DFT results

S3 Se2 Te1 Zr3 (P3m1, No. 156), under biaxial strain of -2.4% in the (0001) plane
functional: BEEF-vdW
average DOS within approximately ±0.2 eV of the Fermi level: 0.236 states/eV per atom
E_strain: 11.25 meV per atom
average in-plane stress (tensile positive): -2.998 GPa

Ba2 Ni1 O6 Se1 (Fm-3m, No. 225)
functional: HSE06 hybrid DFT
remark: not the ground state
K_0: 136 GPa

Cd4 Cu1 (I4/mmm, No. 139)
functional: r2SCAN meta-GGA
crystal density: 8.872 g/cm^3
nearest-neighbor distance averaged over all atoms: 2.885 Å
cell parameter a: 3.086 Å
c lattice constant: 20.17 Å
average Cd-site bond length (12 nearest neighbors): 3.053 Å

zinc-blende aluminum phosphide (F-43m, No. 216), under biaxial strain of -2.4% in the (111) plane
functional: DFT-LDA
calculated minimum direct band gap: 3.196 eV
experiment: unstrained AlP (F-43m): smallest direct gap 3.55 eV (300 K)

Ag2 Hg1 Se4 Sn1 (I-42m, No. 121)
functional: DFT-LDA
mean atomic volume: 26.6 Å3/atom
experiment: Ag2 Hg1 Se4 Sn1 (Pmn21): volume 27.13 Å³/atom (diffraction)

Mg2 Pd1 Pt1 Si4 Sr2 (C222, No. 21)
functional: DFT (PBEsol)
remark: without LO-TO splitting
top zone-centre optical mode: 404 cm-1

Al4 Ga1 N2 P3 (I-4m2, No. 119)
functional: AM05
calculated E_gap: 0.00 eV

Hg1 Li2 Se1 Sn1 Te3 (Cm, No. 8)
functional: DFT (PBEsol)
crystal density: 5.469 g/cm^3
nearest-neighbor distance averaged over all atoms: 2.608 Å
cell parameter a: 8.734 Å
b-axis length: 8.926 Å
c lattice constant: 7.535 Å
lattice parameter β (conventional cell): 124.7 degrees

H1 N1 Ti1 (F-43m, No. 216)
functional: DFT (PBEsol)
mean atomic volume: 8.3 Å3/atom

D0c Pt3Al
functional: LAK
average DOS within approximately ±0.4 eV of the Fermi level: 0.522 states/eV per atom

ordered In0.75Ga0.25P0.75As0.25 (Pm, No. 6), at p = 4 GPa
functional: HSE06 hybrid DFT
mean atomic volume: 23.7 Å3/atom

Ni5 Ta1 (F-43m, No. 216)
functional: DFT (PBEsol)
K_0: 248 GPa

Ba1 Bi1 Ca1 Si1 (Pmmm, No. 47)
functional: HSE06 hybrid DFT
average DOS within approximately ±0.2 eV of the Fermi level: 0.396 states/eV per atom
average electron speed at the Fermi level: 8.728 10⁵ m/s

ordered LiMg0.5Zn0.5As (P-4m2, No. 115)
functional: DFT (PBEsol)
calculated E_gap: 1.01 eV

Cu2 Rh1 Ti1 (I4/mmm, No. 139)
functional: DFT-LDA
mean atomic volume: 12.4 Å3/atom

Al2 In1 N3 (P3m1, No. 156), +3% strain along [0001], no Poisson relaxation
functional: DFT-LDA
calculated E_gap: 0.96 eV

Ir1 Ti1 (Cmmm, No. 65), under biaxial strain of +0.75% in the (001) plane
functional: MACE-MPA-0 (machine-learned potential)
remark: without LO-TO splitting
top zone-centre optical mode: 272 cm-1

Cl3 F1 P1 Rb1 (P1, No. 1)
functional: DFT (PBEsol)
remark: doubtful
hole effective mass (harmonic mean over directions): 3.851 m_0

Al2 Co3 Ge1 (P4/mmm, No. 123)
functional: DFT-LDA
average DOS within approximately ±0.2 eV of the Fermi level: 0.584 states/eV per atom
spin polarization near E_F: 24.24 %
highest spin moment of any atom: 0.439 Bohr magnetons

YPdAg4 (R3m)
functional: r2SCAN+SOC
E_form: -0.29 eV per atom

TiIrAuCu (Pmmm)
functional: PET-OMAD-S (machine-learned potential)
lowest zone-center optical phonon frequency (negative if imaginary): 84.51 cm-1

Au3In (I4/mmm)
functional: HSEsol+SOC
mean atomic volume: 17.6 Å3/atom
experiment: Au3In (Pmmn): volume 17.98 Å³/atom (diffraction)

As2 Cd1 Cu2 Sr1 (P-3m1, No. 164)
functional: DFT (PBEsol)
remark: without LO-TO splitting
top zone-centre optical mode: 196 cm-1

MoPtAl2 (P4/mmm), -3% biaxial strain in the (001) plane
functional: PBEsol+DMFT
calculated E_gap: 0.00 eV